Simulation summary

ZnCoO2 (No. 156), ε_biax = +1.5% in the (0001) plane
functional: LDA+U
remark: not the ground state
theoretical bandgap energy: 0.8 eV

Al2YLaO6 (No. 121), ε_biax = -2% in the (001) plane
functional: DFT-PBEsol
theoretical bandgap energy: 3.3 eV

FeNiO2 (Fd-3m)
functional: DFT-r2SCAN
remark: not the ground state
theoretical bandgap energy: 0.0 eV

GaS (No. 187)
functional: PBEsol+D3(BJ)+SOC
theoretical bandgap energy: 1.4 eV
observed: GaS (P63/mmc): band gap 2.5 eV

ordered In0.5Al0.5As0.25P0.25Sb0.5 (No. 25), ε = -4.5% along [100], all other strain components zero
functional: PBE0
remark: doubtful: the run may have ended in a false, metastable or unconverged electronic or spin state
theoretical bandgap energy: 0.3 eV

ordered In0.5Al1.5AsN (No. 5)
functional: r2SCAN+D3(BJ)
theoretical bandgap energy: 1.4 eV

VHfCN (R3m)
functional: rSCAN
theoretical bandgap energy: 0.0 eV

GeSiN2O (Cm), -0.5% biaxial strain in the (001) plane
functional: HSE03
theoretical bandgap energy: 4.9 eV

S (No. 152)
functional: DFT-HSE06
theoretical bandgap energy: 2.9 eV
observed: S (Fddd): band gap 2.5 eV

AlTa3C2 (No. 194), uniaxially strained by -1% along [0001]
functional: rev-vdW-DF2
theoretical bandgap energy: 0.0 eV

perovskite SnBaO3, initial symmetry P4mm
functional: GW (G0W0@PBE)
theoretical bandgap energy: 2.1 eV
observed: band gap 3.0 eV

alpha-PbCsI3 (No. 221)
functional: DFT-PBEsol
theoretical bandgap energy: 1.4 eV

CdGa2Se4 (Aem2)
functional: GLLB-SC
theoretical bandgap energy: 1.9 eV
observed: CdGa2Se4 (I-4): band gap 2.43 eV

BiBr3 (No. 182), (0001) biaxial strain, ε∥ = -4.5%, ε⊥ = 0
functional: HSE06@PBE
theoretical bandgap energy: 2.6 eV

ordered Mg0.2Zn0.8S (No. 160), ε_biax = +1.5% in the (0001) plane
functional: DFT-PBE
theoretical bandgap energy: 2.0 eV

In2Al5 (C2/m), +1% biaxial strain in the (100) plane
functional: DFT-PBEsol
theoretical bandgap energy: 0.0 eV

SnHf2Ba3O9 (No. 123), at 4 gigapascals
functional: optB88-vdW
theoretical bandgap energy: 2.8 eV

Au4BN2Cl (P4/mmm)
functional: DFT-r2SCAN
theoretical bandgap energy: 0.0 eV

cubic AlAs, uniaxially strained by -3% along [111]
functional: r2SCAN+D4
theoretical bandgap energy: 1.5 eV
observed: unstrained AlAs (F-43m): band gap 2.16 eV (approximate)

GeSiCSn (No. 8)
functional: DFT-PBEsol
theoretical bandgap energy: 0.0 eV

tetragonal SnO, ε_biax = +1.2% in the (001) plane
functional: PBE+D3(BJ)
theoretical bandgap energy: 0.2 eV
observed: unstrained SnO (P4/nmm): band gap 0.7 eV

MoSSe (P63mc), +1.6% uniaxial strain along [1-100], other dimensions held
functional: TASK
theoretical bandgap energy: 0.9 eV
observed: MoSSe (P3m1): band gap 1.96 eV (film, 1 layer, 13 K, scanning tunnelling spectroscopy)

Sb3AsSe3 (No. 160), ε = +2.4% along [1-100], all other strain components zero
functional: PBE+D3
theoretical bandgap energy: 0.8 eV

ordered MoSe1.5S0.5, two-dimensional (2D) nanosheet
functional: HSE06@PBE
theoretical bandgap energy: 2.0 eV